| Compound | Space group | Case | Method | Mean atomic volume [Å³ per atom] | experimental value |
|---|---|---|---|---|---|
| BaAu3Ge | I4mm | - | r²SCAN+SOC | 23 | - |
| Ba4AsSe2F | P2/m | - | r2SCAN | 35 | - |
| Rh5 Ta1 | Cmmm, No. 65 | - | SG4 | 14 | - |
| La2 O5 Te2 Zr2 | I4/mmm, No. 139 | at 9 GPa | r2SCAN | 19 | - |
| In1 Sc2 Te1 | R3m, No. 160 | - | r2SCAN | 26 | - |
| Cu1 K4 O2 Rb1 Se1 | P4/mmm, No. 123 | - | MACE-MPA-0 (machine-learned potential) | 29 | - |
| MgTe (magnesium telluride) | P42/mnm, No. 136 | - | PBEsol | 35 | MgTe (P63mc): volume = 32.42 Å³/atom (diffraction) |
| As1 B5 N2 P2 | Imm2, No. 44 | - | PBEsol | 9 | - |